[r2SCAN+D3(BJ)-ATM] trigonal ordered Ga0.875Al0.125Te0.375Se0.625 (No. 156): calculated widest band gap in the vicinity of the Fermi level = 1.000 eV, calculated ε(lowest unoccupied) − ε(highest occupied) = 1.000 eV
[TPSSh] α-triphosphorus pentanitride (No. 15), nitrogen-site selenium (Se_N) (site 3 of 3), 1 in 30: calculated widest band gap in the vicinity of the Fermi level = 1.729 eV, calculated ε(lowest unoccupied) − ε(highest occupied) = 1.109 eV, total spin magnetic moment of the cell = 1 μ_B, maximum local spin moment = 0.170 μ_B; vs measured: P3N5 (amorphous): optical gap 5.1 eV (film, approximate value)
[HSE12] trigonal F6 K1 Na1 Ti1 (No. 149), neutral copper interstitial defect (Cu_i), 27-atom cell: calculated widest band gap in the vicinity of the Fermi level = 2.503 eV, calculated ε(lowest unoccupied) − ε(highest occupied) = 0.119 eV, total spin magnetic moment of the cell = 1 μ_B, maximum local spin moment = 0.468 μ_B
[hybrid DFT (HSE06)] monoclinic Ga2 Ge1 O8 Sc2 (No. 12): calculated widest band gap in the vicinity of the Fermi level = 4.833 eV, calculated ε(lowest unoccupied) − ε(highest occupied) = 4.833 eV
[hybrid DFT (HSE06)] monoclinic Pb4 Se5 Sn1 (No. 12): calculated widest band gap in the vicinity of the Fermi level = 0.550 eV, calculated ε(lowest unoccupied) − ε(highest occupied) = 0.550 eV
[hybrid DFT (HSE06)] orthorhombic Cd1 Pb1 S1 Te1 (No. 25), neutral cadmium antisite on the tellurium site (Cd_Te) (next to 2 Cd and 4 Pb), 32-atom cell: calculated widest band gap in the vicinity of the Fermi level = 0.548 eV, calculated ε(lowest unoccupied) − ε(highest occupied) = 0.548 eV
[SCAN0] 2H-silicon carbide, silicon-site vanadium, 1 in 18 (remark: doubtful): calculated widest band gap in the vicinity of the Fermi level = 1.889 eV; vs measured: undoped SiC (2H, P63mc): band gap 3.33 eV (indirect)
[hybrid DFT (HSE06)] monoclinic LuVO4 (lutetium orthovanadate) (No. 15), vanadium-site iron (Fe_V), 1 in 4: calculated widest band gap in the vicinity of the Fermi level = 2.185 eV, calculated ε(lowest unoccupied) − ε(highest occupied) = 2.185 eV, total spin magnetic moment of the cell = 3 μ_B, maximum local spin moment = 2.416 μ_B; vs measured: undoped LuVO4 (I41/amd): band gap 3.87 eV (luminescence excitation spectra)